Simulation summary

Compound & Symmetry & System & Functional & Remark & Result & lab value \\
\hline
MgSb2SiTe6 & P-1 & no spin & r2SCAN+rVV10 & - & theoretical density 5.30 g/cc; cohesive energy (E_coh) 2.99 eV/atom & - \\
Co2Ni2PdAs & Cmcm & - & GGA-PBEsol & - & bulk modulus 202 GPa & - \\
Mn3FeV2F12 & P2 & - & r2SCAN+U & - & theoretical density 4.08 g/cc; decomposition energy (negative if stable) 40 meV atom⁻¹ & - \\
Sc3B4C & C2/m & - & a learned potential, on a structure that the potential relaxed and DFT didn't & - & ΔE_f with both energy and relaxation from an ML potential instead of DFT -0.785 eV/atom; ML-potential decomposition energy (negative if stable, structure relaxed by the potential and not by DFT) 36 meV atom⁻¹ & - \\
LaMg2AsS5 & P63/mmc & - & r2SCAN+rVV10 & - & theoretical bandgap energy 0.5 eV & - \\
CuAlO(AsO4) & Pnma & - & r2SCAN+U & - & maximum atomic magnetic moment μ_max 0.72 μ_B; magnetisation μ_0M 0.00 T; energy of the lowest non-ferromagnetic order relative to the ferromagnetic state -1 meV per magnetic atom & - \\
SrAuP & P63/mmc & - & r²SCAN & - & bulk modulus 71 GPa & - \\
Li27Cr4N16 & I-43m & double counting: fixed, bands: r2scan, kelvin: 600 & r2SCAN+DMFT at 600 K with a fixed double counting, paramagnetic & - & energy gap from paramagnetic DMFT 0.0 eV; largest persistent on-site moment along one axis in the paramagnetic DMFT solution 0.67 μ_B; largest instantaneous local magnetic moment along one axis from DMFT 1.82 μ_B & - \\
MnPdF4 (11-23) & R-3 & - & r2SCAN+U & may be polar & γ_surf 0.8 J/m2 & - \\
Fe3Sn7 & Im-3m & - & r²SCAN & - & volume per atom 21 A^3/atom & - \\
Mn3AlC & Pm-3m & double counting: fixed, bands: r2scan, kelvin: 600 & r2SCAN+DMFT at 600 K with a fixed double counting, paramagnetic & - & energy gap from paramagnetic DMFT 0.0 eV; long-time local moment from DMFT 1.64 μ_B; DMFT instantaneous local magnetic moment 2.48 μ_B & - \\
SnV3O9 & Cc & - & r2SCAN+U & - & energy by which the lowest altermagnetic ordering is favored over its best non-AM competitor -3.2 meV per magnetic atom & - \\
NaCo3Ru4O12 & Im-3 & - & r²SCAN & - & ΔE_f -1.2 eV/atom & - \\
Ca3Sn & Pnma & - & r²SCAN & - & theoretical density 3.12 g/cc; decomposition energy (negative if stable) 48 meV atom⁻¹; cohesive energy (E_coh) 2.90 eV/atom; density of states at the Fermi level 0.05 per eV per atom & - \\
GaMo3N5 & Cm & - & r²SCAN & the magnetic order is undecided & magnetization M 0.1 μ_B/atom & - \\
Mo2Te3 & R-3 & - & r2SCAN+rVV10 & - & magnetization M 0.0 μ_B/atom & - \\
ZrFe & Cmcm & - & r²SCAN & - & bulk modulus 112 GPa & - \\
Mn2F5 & C2/m & - & r2SCAN+U & - & energy of the lowest non-ferromagnetic order relative to the ferromagnetic state -8 meV per magnetic atom & - \\
Zr7CN8 & P-1 & - & HSE & - & theoretical bandgap energy 0.9 eV & - \\
SrPbAc2Ni2Ru2O12 & P-1 & - & r²SCAN & - & shear modulus G 60 GPa; E-modulus 159 GPa & - \\
Ca2AgAuAs2 & Pmmn & start: HSE06 & G₀W₀@HSE06 with spin-orbit coupling & - & energy margin of the topological classification (G0W0) 0.42 eV; signed inversion gap at the G0W0 level (negative when bands are inverted) -0.42 eV; lasting inversion energy E_inv at the G_0W_0 level -0.42 eV & - \\
NbO2F (niobium dioxyfluoride) & P42/m & - & r²SCAN & - & ΔE_f -3.0 eV/atom & - \\
ZrTiAs2Te2 & Pmmm & - & r2SCAN+rVV10 & - & ΔE_f -0.9 eV/atom & - \\
MnP-type PtGe & Pnma & - & GGA-PBEsol & - & shear modulus G 62 GPa; E-modulus 166 GPa & - \\
BeSiO3 & C2/m & - & HSE & - & theoretical lowest direct bandgap 7.77 eV & - \\
Fe8AlGe2Si8 & P4/mmm & - & r²SCAN & - & ΔE_f -0.2 eV/atom & - \\
Zr3N4 (zirconium(IV) nitride) & Cmmm & - & the learned potential PET-MAD, at its own relaxed structure and not DFT's & - & volume V after geometry optimisation with a machine-learned force field 13.45 A^3/atom; ML-potential energy of formation for structures optimised with the same potential -1.634 eV/atom; ML-potential decomposition energy (negative if stable, all structures relaxed with the same potential) 190 meV atom⁻¹ & Zr3N4 (I-43d): volume 10.94 Å³/atom (diffraction) \\
NiHfSe4 & P2/m & - & r2SCAN+rVV10 & - & volume per atom 22 A^3/atom & - \\
Co2Mn3SiO10(OH)2 & P2/m & - & r2SCAN+rVV10 & - & magnetization M 0.0 μ_B/atom & - \\
YIn3O6 & C2 & - & r²SCAN & - & magnetization M 0.0 μ_B/atom & - \\
Ca2YFe4Cu2Ge6 & I4/mmm & - & r²SCAN & - & shear modulus G 46 GPa; E-modulus 119 GPa & - \\
Na2Cu3O4 & C2/m & - & r2SCAN+U & - & magnetization M 0.0 μ_B/atom & - \\